Compound & Symmetry & System & Theory & Remark & Result & experiment \\
\hline
Mg4TaNbN6 & C2, no. 5 & - & HISS & - & calculated smallest direct gap 2.969 eV & - \\
CaHfGeO5 & C2/c, no. 15 & +2% (001) biaxial strain & DFT-PBEsol & without LO-TO splitting & top zone-centre optical mode 839 cm⁻¹ & - \\
GeSb2SeTe3 & R3m, no. 160 & - & DFT (LDA) & - & formation energy from the elements -0.13 eV atom⁻¹ & - \\
K2NaLiTe2 & P-4m2, no. 115 & - & WC & - & calculated smallest direct gap 2.240 eV & - \\
HgTe & F-43m, no. 216 & under uniaxial strain of +1% in the [111] direction & SG4 & without LO-TO splitting & top zone-centre optical mode 109 cm⁻¹ & HgTe (zinc blende, F-43m): highest zone-centre phonon 116 cm⁻¹ (film, 1.5 K, resonant Raman scattering) \\
SrPt2Ga3 & P6/mmm, no. 191 & - & WC & doubtful: it includes the strain energy of another functional's geometry & formation energy from the elements -0.67 eV atom⁻¹ & - \\
Ba2PdCuP2 & P-6m2, no. 187 & - & PET-OMat-S (machine-learned potential) & - & bulk modulus B 60 GPa & - \\
AgRhS2 & P-3m1, no. 164 & - & DFT-PBEsol & without LO-TO splitting & top zone-centre optical mode 300 cm⁻¹ & - \\
TaW2Mo2 & I4/mmm & - & DFT-r2SCAN & - & lattice parameter a 3.180 angstrom; length of lattice vector c 15.99 angstrom; density 15.21 g/cc; average nearest-neighbor distance 2.739 angstrom & - \\
InGa3AlAs5 & R3m & - & SevenNet-l3i5 (machine-learned potential) & - & formation energy from the elements -0.34 eV atom⁻¹ & - \\
WGe & P213, no. 198 & -4.5% strain along the [111] axis, no transverse cell relaxation & DFT-PBEsol & - & lowest zone-center optical phonon frequency (negative if imaginary) 96.77 cm⁻¹ & - \\
TaNbMoAu & F-43m, no. 216 & - & DFT-r2SCAN & - & volume 17.2 Å³/atom & - \\
Sc4NiPt3Sb4 & P-43m, no. 215 & - & TASK & - & calculated VBM–CBM gap 0.46 eV & - \\
CoBr3 & C2/m, no. 12 & - & DFT-HSE06 & - & calculated smallest direct gap 2.625 eV & - \\
Ba2ZrPtO6 & Fm-3m, no. 225 & - & DFT (LDA) & doubtful & directional harmonic mean hole mass ⟨1/m_h*⟩⁻¹ 1.777 m0 & - \\
P2Sb2S3 & R-3m & - & rVV10 & - & DOS within ~0.2 eV of E_F 0.258 states/eV per atom & - \\
Sr2ScNbO6 & C2/m, no. 12 & +3.6% [001]/[010] shear strain & SCAN0 & - & calculated smallest direct gap 5.672 eV & - \\
Ti3Ir2PdAl3 & P-62m & - & DFT-PBEsol & without LO-TO splitting & top zone-centre optical mode 372 cm⁻¹ & - \\
SrLa2SnO6 & R-3, no. 148 & - & DFT-r2SCAN & - & directional harmonic mean hole mass ⟨1/m_h*⟩⁻¹ 1.215 m0 & - \\
YZnPS & R-3m, no. 166 & - & HSE06+D3(BJ) & - & calculated VBM–CBM gap 1.61 eV & - \\
RbNaGe2H6 & Pm, no. 6 & at the lattice parameters of KNaGe2H6 & DFT-PBEsol & without LO-TO splitting & top zone-centre optical mode 1735 cm⁻¹ & - \\
CaV2Ga4 & I4/mmm, no. 139 & - & DFT-PBEsol & - & stiffness matrix element C33 207.4 GPa; stiffness matrix element C44 82.34 GPa; Hill-averaged Poisson ratio 0.221; longitudinal wave velocity of the polycrystalline aggregate 5.837 km s⁻¹; transverse sound velocity v_t of the polycrystalline aggregate 3.491 km s⁻¹; elastic Debye temperature θ_D 457.4 K & - \\
Ti2VRh & P4/mmm, no. 123 & - & PET-OMat-S (machine-learned potential) & - & lowest zone-center optical phonon frequency (negative if imaginary) 151.8 cm⁻¹ & - \\
wakefieldite (YVO4) & - & - & DFT-HSE06 & - & calculated VBM–CBM gap 4.45 eV & band gap 3.7 eV (host lattice of activated phosphor) \\